{"formula": "Ag₅AsBr₂", "sg": "R-3m", "case": "under 1 GPa", "xc": "PET-OMAD-S (machine-learned potential)", "average volume per atom [A^3/atom]": 21.6}
{"formula": "AuGaSeTe", "sg": "R3m", "case": "(0001) biaxial strain, ε = -0.5%", "xc": "PBEsol", "calculated energy band gap [eV]": 0.00}
{"formula": "O₃W", "sg": "Cmcm", "xc": "SevenNet-0+D3(BJ) (machine-learned potential)", "average volume per atom [A^3/atom]": 16.2, "lab value": "O3W (P21/c): volume = 13.22 Å³/atom (diffraction)"}
{"formula": "ordered Sn₀.₇₅Si₀.₂₅", "sg": "P3m1", "case": "(0001) biaxial strain, ε = -1%", "xc": "PBE", "strain perpendicular to the (0001) plane [%]": 0.391}